Simulation summary

r²SCAN predicts that trigonal CaMg₂As₂ [P3̄m1] (same cell size and shape as CaMg₂P₂) has a mean nearest-neighbor separation of 2.659 Å and an average nearest-neighbor distance at the 7-coordinate As site of 2.768 Å.
r²SCAN predicts that SrZrAu2Zn2 [P-3m1] has a V/N of 21.6 Å³/atom.
PBEsol+D3 gives tetragonal Cs₅AuBr₄ [I4/mmm] a calculated Eg of 2.74 eV.
BEEF-vdW gives tetragonal W₂RuNi [P4/mmm] (remark: without LO-TO splitting) a highest optical phonon frequency at Γ of 234 cm^-1.
PET-MAD-S 1.6 (machine-learned potential) predicts that monoclinic Sr₂Zn₄AlInSi₂ [C2] has a formation energy per atom of -0.36 eV atom⁻¹.
AM05 gives trigonal Li₂BaSrSb₂ [P3̄m1] a V/N of 29.1 Å³/atom.
PET-OMat-S (machine-learned potential) predicts that orthorhombic SrAg₂AlGe [Imm2] has a Hill-averaged shear modulus GH of 23.17 GPa, an E_Hill of 61.16 GPa, a Poisson's ratio (Hill) of 0.320, an aggregate compressional wave velocity VP of 3.812 km s⁻¹, an aggregate shear-wave velocity VS of 1.962 km s⁻¹ and a ΘD (elastic) of 232.6 K.
HSE06 gives orthorhombic Sr₂CdBi₂ [Cmc2₁] a calculated Eg of 0.46 eV.
vdW-DF3-opt2 gives CdHg2Zn2Te5 [R3m] a calculated Eg of 0.00 eV.
PET-OMAD-S (machine-learned potential) predicts that Ga2AlSb3 [Pmm2] has an average lattice thermal conductivity at 300 K of 26.01 W/mK and an average lattice thermal conductivity of the isotopically pure crystal at 300 K of 26.52 W/mK.
HSE06 predicts that cubic AuInPd [F4̄3m] has a V/N of 21.0 Å³/atom.
r²SCAN predicts that AuLiCu2 [P4/mmm] has a V/N of 13.0 Å³/atom.
vdW-DF3-opt2 gives hexagonal Cs₂NaP [P6₃/mmc] a formation energy per atom of -0.31 eV atom⁻¹.
rVV10 gives cubic Ba₂ZrSnO₆ [Fm3̄m] a calculated Eg of 3.70 eV. Experimentally, BaZr0.5Sn0.5O3 (alloy, Pm-3m) has a band gap of 4.2 eV (UV-vis diffuse reflectance at room temperature).
PBEsol gives HfZrO4 [Pmn21] (+3% uniaxial strain along [100], other dimensions held) (remark: without LO-TO splitting) a highest optical phonon frequency at Γ of 667 cm^-1.
r²SCAN predicts that rhombohedral Sr₂TlInCl₆ [R3] has an effective mass of electrons of 0.89 m₀.
HSE06 predicts that tetragonal Rh₂ZnIn [P4/mmm] ((110) in-plane biaxial strain of -2%) has a lowest zone-center optical phonon frequency (negative if imaginary) of 130.6 cm^-1.
HSEsol predicts that orthorhombic Pd₄ZnCuAl₂ [Cmmm] (remark: without LO-TO splitting) has a highest optical phonon frequency at Γ of 300 cm^-1.
r2SCAN+rVV10 predicts that hexagonal boron nitride (remark: doubtful: differences from other cells or methods may come from unequal k-meshes, smearings or other settings; without LO-TO splitting) has a highest optical phonon frequency at Γ of 1371 cm^-1. When it is measured, the highest zone-centre phonon is 1366 cm⁻¹ (hexagonal, AA' stacking, Raman spectroscopy).
PBEsol predicts that rhombohedral SrMgCu₂ [R3̄m] has a formation energy per atom of -0.04 eV atom⁻¹.
MACE-MPA-0 (machine-learned potential) gives rhombohedral ScZn₃AlO₆ [R3m] a C44 of 43.36 GPa, a Poisson's ratio (Hill) of 0.342, an aggregate compressional wave velocity VP of 7.005 km s⁻¹, an aggregate shear-wave velocity VS of 3.431 km s⁻¹ and a ΘD (elastic) of 506.5 K.
PBEsol gives tetragonal Ca₂La₄Sn₂ON [I4/mmm] (remark: without LO-TO splitting) a highest optical phonon frequency at Γ of 355 cm^-1.
HSE06 gives tetragonal PtAu₂Al [I4/mcm] a N(E) within ~0.4 eV of EF of 0.314 states/eV per atom.
PET-OMat-S (machine-learned potential) predicts that orthorhombic Ta₃W₂Mo [Cmmm] has a bulk modulus of 232 GPa.
TASK predicts that trigonal TiSi₂C₃ [P3m1] has a direction-averaged hole mass mh (harmonic mean) of 0.811 m₀.
SevenNet-0 (machine-learned potential) predicts that rhombohedral Al₄BN₅ [R3m] has a lowest zone-center optical phonon frequency (negative if imaginary) of 113.8 cm^-1.
PBEsol predicts that rhombohedral Au₄SrAs₂ [R3̄m] has a formation energy per atom of -0.31 eV atom⁻¹.
HLE16 predicts that tetragonal Zr₂Rh₂AsP [P4̄m2] has a calculated Eg of 1.13 eV.
vdW-DF2 gives rhombohedral AgYTe₂ [R3m] (remark: without LO-TO splitting) a highest optical phonon frequency at Γ of 194 cm^-1.
rVV10 gives Sb6S3Se2Te4 [Cm] (at 3 GPa) a V/N of 28.2 Å³/atom.
GW (G₀W₀@r2SCAN) predicts that CaAgCl3 [P-31m] has a calculated minimum direct band gap of 5.502 eV.
r2SCAN+SOC predicts that Ag2PbSnCl6 [R3] has a formation energy per atom of -0.96 eV atom⁻¹.